We ran B3LYP on bcc Cr and found that its isotropic shear modulus is 96.0 GPa, its effective isotropic Young modulus Y is 212 GPa, its orientation-averaged Poisson's ratio is 0.105, its c11 is 232 GPa, its c12 is 18.0 GPa and its c13 is 18.0 GPa. When it is measured, the shear modulus is 115.4 GPa, the Young's modulus is 279 GPa (bcc), the Poisson's ratio is 0.21 (isotropic), the C11 is 339.8 GPa (bcc, 298 K) and the C12 is 67.8 GPa (single crystal, 293 K).
We ran BEEF-vdW on the indium nitride InN and found that its isotropic shear modulus is 52.9 GPa, its effective isotropic Young modulus Y is 138 GPa, its orientation-averaged Poisson's ratio is 0.301, its c11 is 193 GPa, its c12 is 86.5 GPa and its c13 is 69.8 GPa. In experiments on InN (P63mc), the C12 is 104 GPa (wurtzite, 300 K). In experiments on InN (P63mc), the C11 is 225 GPa (film, grazing-incidence inelastic x-ray scattering) and the C13 is 108 GPa (film, grazing-incidence inelastic x-ray scattering).
We ran vdW-DF-cx on rhombohedral LaAlO3 and found that its isotropic shear modulus is 92.4 GPa, its effective isotropic Young modulus Y is 239 GPa, its orientation-averaged Poisson's ratio is 0.295, its c11 is 324 GPa, its c12 is 150 GPa and its c13 is 103 GPa. In experiments on it, the C11 is 337 GPa (Brillouin scattering and ultrasound), the C12 is 151 GPa (Brillouin scattering and ultrasound) and the C13 is 93 GPa (Brillouin scattering and ultrasound).
When Os [P63/mmc] is calculated with r²SCANh, the isotropic shear modulus is 297 GPa, the effective isotropic Young modulus Y is 731 GPa, the orientation-averaged Poisson's ratio is 0.230, the c11 is 822 GPa, the c12 is 246 GPa and the c13 is 247 GPa. Measurements on it find a shear modulus of 275.2 GPa (single crystal, Hill average of measured single-crystal constants), a Young's modulus of 675.2 GPa (single crystal, Hill average of measured single-crystal constants), a Poisson's ratio of 0.25 (hcp, 298 K, annealed), a C11 of 749.5 GPa (single crystal, 300 K), a C12 of 229.9 GPa (single crystal, 300 K) and a C13 of 217.8 GPa (single crystal, 300 K).
We ran AM05 on hcp Lu and found that its isotropic shear modulus is 35.2 GPa, its effective isotropic Young modulus Y is 85.3 GPa, its orientation-averaged Poisson's ratio is 0.212, its c11 is 98.0 GPa, its c12 is 29.1 GPa and its c13 is 22.1 GPa. Experimentally, it has a shear modulus of 27.2 GPa (single crystal, Hill average of measured single-crystal constants), a Young's modulus of 68.4 GPa (hcp), a Poisson's ratio of 0.261 (polycrystal, 295 K), a C11 of 88.96 GPa (hcp, single crystal, 147.4 K), a C12 of 32 GPa (hcp, single crystal, 300 K, adiabatic) and a C13 of 28 GPa (hcp, single crystal, 300 K).
We ran OFR2 on CsCl-type NiAl and found that its isotropic shear modulus is 79.6 GPa, its effective isotropic Young modulus Y is 207 GPa, its orientation-averaged Poisson's ratio is 0.301, its c11 is 224 GPa, its c12 is 149 GPa and its c13 is 149 GPa. Experiment gives it a shear modulus of 71.5 GPa (polycrystal, 295 K), a Young's modulus of 206 GPa (B2), a Poisson's ratio of 0.313 (polycrystal, 295 K), a C11 of 212 GPa and a C12 of 143 GPa (B2, single crystal, 298 K).
When spinel MnV2O4 is calculated with RPBE, the isotropic shear modulus is 30.7 GPa, the effective isotropic Young modulus Y is 86.4 GPa, the orientation-averaged Poisson's ratio is 0.407, the c11 is 181 GPa, the c12 is 143 GPa and the c13 is 143 GPa.
We ran PBE0 on 413 MAX phase AlTi4N3 and found that its isotropic shear modulus is 164 GPa, its effective isotropic Young modulus Y is 396 GPa, its orientation-averaged Poisson's ratio is 0.208, its c11 is 448 GPa, its c12 is 128 GPa and its c13 is 119 GPa. Experimentally, it has a shear modulus of 127 GPa (polycrystal, less than 1 vol% TiN), a Young's modulus of 310 GPa and a Poisson's ratio of 0.22 (polycrystal, 295 K, ultrasonic pulse-echo).
We ran r2SCAN on cubic NaClO3 and found that its isotropic shear modulus is 16.4 GPa, its effective isotropic Young modulus Y is 41.8 GPa, its orientation-averaged Poisson's ratio is 0.276, its c11 is 60.7 GPa, its c12 is 16.4 GPa and its c13 is 16.4 GPa. Experiment gives it a shear modulus of 13.8 GPa (cubic, 298 K, Hill average of single-crystal constants, ultrasonic pulse), a Poisson's ratio of 0.271 (cubic, 298 K, Hill average of single-crystal constants, ultrasonic pulse), a C11 of 49.9 GPa (single crystal, 293 K, ultrasonic) and a C12 of 14.1 GPa (single crystal, 293 K, ultrasonic).
We ran r²SCAN+rVV10 on cubic perovskite TlMnCl3 [Pm-3m] and found that its isotropic shear modulus is 20.8 GPa, its effective isotropic Young modulus Y is 53.6 GPa, its orientation-averaged Poisson's ratio is 0.288, its c11 is 74.1 GPa, its c12 is 26.2 GPa and its c13 is 26.2 GPa.
We ran LDA on the yttrium chromium oxide YCrO4 [I4_1/amd] and found that its isotropic shear modulus is 48.9 GPa, its effective isotropic Young modulus Y is 132 GPa, its orientation-averaged Poisson's ratio is 0.353, its c11 is 258 GPa, its c12 is 65.0 GPa and its c13 is 97.9 GPa.
We ran BEEF-vdW on Ti3AlC2 [P63/mmc] and found that its isotropic shear modulus is 129 GPa, its effective isotropic Young modulus Y is 304 GPa, its orientation-averaged Poisson's ratio is 0.182, its c11 is 354 GPa, its c12 is 75.8 GPa and its c13 is 70.2 GPa. Experimentally, it has a shear modulus of 124 GPa, a Young's modulus of 297 GPa and a Poisson's ratio of 0.2 (295 K, pulse-echo ultrasound).